DFT results

| formula | space group | case | functional | result | experiment |
|---|---|---|---|---|---|
| CrBi₂S₂Te₂ | - | free-standing 2D crystal | PBE | mean NN distance 2.804 angstrom; thickness d from the bottommost to the topmost atom 10.15 angstrom; cell parameter a 4.125 angstrom; mean distance d_avg of the 6 nearest atoms from the Cr site 2.741 angstrom | - |
| hexagonal ScMnSi | P6̄2m | ferromagnetic order | PBEsol | magnetic moment 0.6 μB/atom | - |
| monoclinic ordered Hf₀.₇₅Zr₀.₂₅S₂ | C2/m | uniaxial strain ∥ [001]: -0.8% | PBE+D3(BJ) | distance from sulfur to the furthest atom in its first coordination sphere 2.553 angstrom; average lateral strain 0.137 % | - |
| monoclinic ordered Ge₀.₇₅Si₀.₂₅O₂ | P2/m | +1% equibiaxial strain in (100) | r2SCAN | conduction-band effective mass 0.30 mₑ | - |
| monoclinic lead tellurite (PbTeO₃) | P2₁/m | uniaxial strain ∥ [010]: -2% | WC | calculated electronic band gap 2.5 eV | - |
| orthorhombic Ti₂TaVSi₄ | Pmmm | +2.4% [100] uniaxial strain, lateral dimensions fixed | PBEsol | mean NN distance 2.565 angstrom; smallest first-neighbour distance of tantalum 2.639 angstrom; distance from tantalum to the furthest atom in its first coordination sphere 2.880 angstrom | - |
| YNbO4 | P2/c | -0.75% biaxial strain in the (010) plane | HSE06@PBE | calculated electronic band gap 5.4 eV | unstrained YNbO4 (monoclinic fergusonite, C2/c): band gap = 4.56 eV (powder, 300 K, diffuse reflectance) |
| triclinic silica (SiO₂) | P1 | +1% equibiaxial strain in (001) | LDA | conduction-band effective mass 1.96 mₑ | SiO2 (amorphous): electron mass = 0.5 m_e (film, tunnelling effective mass, thermally grown thin oxide, Fowler-Nordheim tunnelling) |
| orthorhombic AuAg₂In₃ | Amm2 | uniaxial strain ∥ [100]: -2% | LDA | density of electronic states g(E) within roughly 0.2 eV on either side of the Fermi level 0.299 states/eV per atom; energy difference ΔE with respect to the unstrained lattice 1.644 meV/atom; applied uniaxial stress (σ > 0 for tension) -1.295 GPa | - |
| rhombohedral SbInSe₂Te | R3m | - | PET-OMAD-S+D3(BJ) (machine-learned potential) | enthalpy of formation -0.3 eV atom⁻¹ | - |
| monoclinic ordered In₀.₅Ga₀.₅P₀.₅As₀.₅ | Pm | -1.5% equibiaxial strain in (100) | LDA | calculated electronic band gap 0.3 eV | - |
| HfSi3O8 | P2/m | - | revPBE | calculated electronic band gap 1.8 eV | - |